compound  space group  case  functional  remark  result  experiment
RuIrO4  Cmmm  -0.8% biaxial strain in the (010) plane  r²SCAN  -  DOS within ~0.2 eV of EF 0.425 states/eV per atom; strain energy per atom 3.491 meV atom⁻¹; avg. in-plane stress (+ = tension) -6.176 GPa  -
Zr2VWSe8  -  ultrathin sheet, on the lattice of Zr2VWS8  LDA  doubtful  magnetic moment 0.10 Bohr magnetons per atom  -
Ag6Cr2MnF18  P-3m1  -  r²SCAN  -  largest local magnetic moment (spin contribution) 2.860 μB  -
Hf2S2TeSe  P3m1  -  PBE+D3(BJ)  -  DOS within ~0.4 eV of EF 0.163 states/eV per atom  -
MoWO5  Amm2  -  r²SCAN  doubtful: it includes the strain energy of another functional's geometry  heat of formation -2.17 eV/atom  -
Mg3Sn  Pm-3m  -  PET-OMat-S (machine-learned potential)  -  K0 43 GPa  -
Bi2Al2As3Br3  -  ultrathin sheet  optB88-vdW  doubtful  electron affinity 4.52 eV  -
LaY2ScO6  P3m1  -  LDA (VWN)  -  CBM effective mass 1.27 m0  -
PdFe  P-3m1  -  PBEsol  -  magnetic moment 1.57 Bohr magnetons per atom  Fe0.5Pd0.5 (alloy, Fm-3m): saturation moment per atom 1.586 μB
Au4InBi  P-6m2  at 8 GPa  PET-OMat-S (machine-learned potential)  -  volume per atom 19.8 Å3/atom  -
HfWSi2O8  C2/m  -  PBE+D3(BJ)  -  DOS within ~0.4 eV of EF 0.220 states/eV per atom  -
Re3As2S3  P-62m  -  PET-OMAD-S (machine-learned potential)  without LO-TO splitting  highest phonon wavenumber at q = 0 (without LO–TO splitting) 390 cm⁻¹  -